Al1 In1 O3 (space group R32), +0.75% [1-100] uniaxial strain by LDA => ΔE vs. the undeformed cell 0.487 meV atom⁻¹, uniaxial stress (tension positive) 1.989 GPa
CsAu3O2 (space group P-3m1) by PBEsol+U (remark: doubtful: it relaxed to a cell whose proportions differ from the given one's by over 8%) => effective mass of electrons 0.89 m_0
Bi1 Co1 Pr1 (space group Pnma) by GGA-PBE => unit-cell parameter a 7.566 Å, b lattice parameter 4.661 Å, c lattice constant 7.867 Å
laurionite (HPbOCl), under +6.75% shear between [001] and [010] by HSE06@PBE => calculated bandgap 4.31 eV
Al1 I2 Ti5 (space group I4/mmm), uniaxial [001] strain of -3%, laterally clamped by LDA => ΔE vs. the undeformed cell 3.786 meV atom⁻¹, uniaxial stress (tension positive) -2.168 GPa
In1 N3 Y2 (space group P-3m1) by PET-OMat-S+D3(BJ) (machine-learned potential) => bulk modulus K 164 GPa
Cr2 Ta1 W2 (space group I4/mmm) by LDA => average DOS within approximately ±0.2 eV of the Fermi level 0.486 states/eV per atom
cubic BN by LDA => heat of formation -1.60 eV atom⁻¹; vs experimental value: formation enthalpy = -266.9 kJ/mol (powder, 298.15 K, fluorine bomb calorimetry)
Si1 Te3 Zn1, two-dimensional crystal by r²SCAN (remark: doubtful) => E_vac − EF 5.03 eV
C1 Ge1 Pb2 (space group P3m1) by rev-vdW-DF2 => average DOS within approximately ±0.2 eV of the Fermi level 0.452 states/eV per atom
Pt1 S1 Te1 (space group P-6m2) by LDA (remark: doubtful: it includes the strain energy of another functional's geometry) => heat of formation 0.00 eV atom⁻¹
CdSn3Te4 (space group Pm-3m) by r²SCAN (remark: doubtful) => average DOS within approximately ±0.4 eV of the Fermi level 0.115 states/eV per atom